NiPd₅ in P4/mmm, tetragonal
functional: MACE-MPA-0 (machine-learned potential)
remark: without LO-TO splitting
highest zone-center phonon frequency: 221 cm-1

AlCuMg₂Se₄ in I4̄2m, tetragonal, (100)-plane biaxial strain: +3%, cell clamped out of plane
functional: PBEsol
remark: without LO-TO splitting
highest zone-center phonon frequency: 323 cm-1

V₄GeSn₃ in P4̄3m, cubic
functional: r²SCAN
remark: not the ground state; doubtful: the result may have an error that comes from the set-up or the analysis; without LO-TO splitting
highest zone-center phonon frequency: 268 cm-1

BaTeWO6 in P3
functional: r²SCAN
remark: without LO-TO splitting
highest zone-center phonon frequency: 926 cm-1

BiMgSrH in P4/nmm, tetragonal
functional: PBEsol
remark: without LO-TO splitting
highest zone-center phonon frequency: 772 cm-1

Co₆MoTa in P4/mmm, tetragonal
functional: PBEsol
remark: without LO-TO splitting
highest zone-center phonon frequency: 278 cm-1

TiTa4 in R-3m, -2.4% biaxial strain in the (0001) plane
functional: PBEsol
remark: without LO-TO splitting
highest zone-center phonon frequency: 197 cm-1

In₂CaO₄ in Cmcm, orthorhombic, (100) in-plane biaxial strain of +1%
functional: PBEsol
remark: without LO-TO splitting
highest zone-center phonon frequency: 592 cm-1

KHI₂ in I4/mcm, tetragonal, (001) in-plane biaxial strain of -1.5%
functional: PET-OMat-S (machine-learned potential)
remark: without LO-TO splitting
highest zone-center phonon frequency: 788 cm-1

AuV in Pmma, orthorhombic
functional: r²SCAN
remark: without LO-TO splitting
highest zone-center phonon frequency: 238 cm-1

SnZnPdSc in F4̄3m, cubic
functional: PET-MAD-S 1.6 (machine-learned potential)
remark: without LO-TO splitting
highest zone-center phonon frequency: 205 cm-1

La2Rh in R-3m, -2.4% biaxial strain in the (0001) plane, other dimensions held
functional: r²SCAN
remark: without LO-TO splitting
highest zone-center phonon frequency: 132 cm-1

scheelite-type BaWO4 in I41/a, -3% biaxial strain in the (001) plane, other dimensions held
functional: PBEsol
remark: without LO-TO splitting
highest zone-center phonon frequency: 937 cm-1
experiment: unstrained BaWO4 (scheelite, tetragonal, I41/a): highest zone-centre phonon = 924 cm⁻¹ (powder, Raman)

BaGe2O5 in C2/c
functional: HSE06
remark: without LO-TO splitting
highest zone-center phonon frequency: 839 cm-1

Zn₂Au₂CaBa in P3̄m1, trigonal
functional: r²SCAN
remark: without LO-TO splitting
highest zone-center phonon frequency: 185 cm-1

Zr₂TiBa₃O₉ in P3̄m1, trigonal
functional: PBEsol
remark: without LO-TO splitting
highest zone-center phonon frequency: 782 cm-1